{"formula": "Bi2Sb2S3", "sg": "R-3m", "xc": "r²SCAN+D4", "V/N [Å3/atom]": 28}
{"formula": "orthorhombic Ba2BiInS5", "sg": "#36", "experiment": "volume 27.36 Å³/atom (293 K, diffraction)", "xc": "r²SCAN+rVV10", "V/N [Å3/atom]": 27}
{"formula": "hexagonal Ni2P", "experiment": "volume 11.17 Å³/atom (diffraction)", "xc": "r2SCAN meta-GGA", "V/N [Å3/atom]": 11}
{"formula": "tetragonal Ca4ZnO5", "sg": "#79", "xc": "r2SCAN meta-GGA", "V/N [Å3/atom]": 13}
{"formula": "ZrMoN", "sg": "P4/nmm", "xc": "r²SCAN+rVV10", "V/N [Å3/atom]": 13}
{"formula": "orthorhombic Cs2RuO4", "sg": "#62", "xc": "r2SCAN meta-GGA", "V/N [Å3/atom]": 23}
{"formula": "matlockite-type BaIF", "sg": "P4/nmm", "experiment": "volume 28.74 Å³/atom (diffraction)", "xc": "r2SCAN meta-GGA", "V/N [Å3/atom]": 29}
{"formula": "hexagonal Ho4TeSe3", "sg": "#194", "xc": "r2SCAN meta-GGA", "V/N [Å3/atom]": 24}
{"formula": "orthorhombic Hf3Cu4Ga4", "sg": "#71", "xc": "r2SCAN meta-GGA", "V/N [Å3/atom]": 15}
{"formula": "orthorhombic Sr2SnO4", "sg": "#64", "xc": "HSE06 hybrid DFT", "V/N [Å3/atom]": 15}
{"formula": "sulvanite Cu3NbS4", "sg": "P-43m", "experiment": "volume 20.80 Å³/atom (294 K, diffraction)", "xc": "r²SCAN+rVV10", "V/N [Å3/atom]": 20}
{"formula": "ordered inverse spinel Mg2TiO4", "xc": "r2SCAN meta-GGA", "V/N [Å3/atom]": 11}
{"formula": "tetragonal Sc2S", "sg": "#129", "xc": "r²SCAN+rVV10", "V/N [Å3/atom]": 20}
{"formula": "orthorhombic YSI", "sg": "#59", "xc": "optB86b-vdW", "V/N [Å3/atom]": 34}
{"formula": "Sr7Sn3O2", "sg": "Cmmm", "xc": "r2SCAN meta-GGA", "V/N [Å3/atom]": 28}
{"formula": "monoclinic HfCl4", "sg": "#13", "experiment": "volume 27.35 Å³/atom (diffraction)", "xc": "r²SCAN+rVV10", "V/N [Å3/atom]": 27}
{"formula": "tetragonal BaCu4S4", "sg": "#87", "xc": "r²SCANh", "V/N [Å3/atom]": 19}
{"formula": "beta-GaSe", "experiment": "volume 24.24 Å³/atom (diffraction)", "xc": "r²SCAN+rVV10", "V/N [Å3/atom]": 25}
{"formula": "orthorhombic W2C", "sg": "#60", "xc": "DFT (PBEsol)", "V/N [Å3/atom]": 12}
{"formula": "rhombohedral Co4Ga3Sn", "sg": "#166", "xc": "r2SCAN meta-GGA", "V/N [Å3/atom]": 13}
{"formula": "monoclinic AuPO4", "sg": "#15", "xc": "r2SCAN meta-GGA", "V/N [Å3/atom]": 14}
{"formula": "trigonal BaRu2O6", "sg": "#162", "xc": "HSE06 hybrid DFT", "V/N [Å3/atom]": 15}
{"formula": "hexagonal V64NiAl31C32", "sg": "#187", "xc": "DFT (PBEsol)", "V/N [Å3/atom]": 12}
{"formula": "orthorhombic AgCdInS3", "sg": "#33", "xc": "r2SCAN meta-GGA", "V/N [Å3/atom]": 25}
{"formula": "trigonal Sn2As2Te5", "sg": "#164", "xc": "r²SCAN+rVV10", "V/N [Å3/atom]": 30}
{"formula": "orthorhombic SrNb2O4", "sg": "#57", "xc": "r²SCANh", "V/N [Å3/atom]": 13}
{"formula": "monoclinic BaMn3O6", "sg": "#5", "xc": "r2SCAN meta-GGA", "V/N [Å3/atom]": 12}
{"formula": "rhombohedral Ni5Cu3", "sg": "#166", "xc": "r2SCAN meta-GGA", "V/N [Å3/atom]": 11}
{"formula": "orthorhombic W2O4(PO4)", "sg": "#19", "experiment": "volume 13.69 Å³/atom (diffraction)", "xc": "r2SCAN meta-GGA", "V/N [Å3/atom]": 14}
{"formula": "orthorhombic Rb3In2Sb3", "sg": "#63", "xc": "r2SCAN meta-GGA", "V/N [Å3/atom]": 38}
{"formula": "rhombohedral V48N30F", "sg": "#148", "case": "no spin", "xc": "r2SCAN meta-GGA", "V/N [Å3/atom]": 10}
{"formula": "monoclinic Mg3FeO4", "sg": "#12", "xc": "r²SCAN+U", "V/N [Å3/atom]": 10}